DFT results

InGa2AlP2As2 (Cm) was studied in SevenNet-0 (machine-learned potential), where its formation energy equals -0.4 eV per atom.

Within HSE06 hybrid DFT, Cu3Au-type Mn3Ge (under biaxial strain of +2% in the (001) plane) is found to have a density of states within about 0.2 eV of the Fermi level of 0.570 states/eV per atom, a spin polarisation near the Fermi level of -53.10 % and a largest spin moment on one atom of 4.366 μB. In experiments on unstrained Mn3Ge (Pm-3m), the ordered moment is 0.87 μB (powder, for Mn, saturation magnetisation per Mn).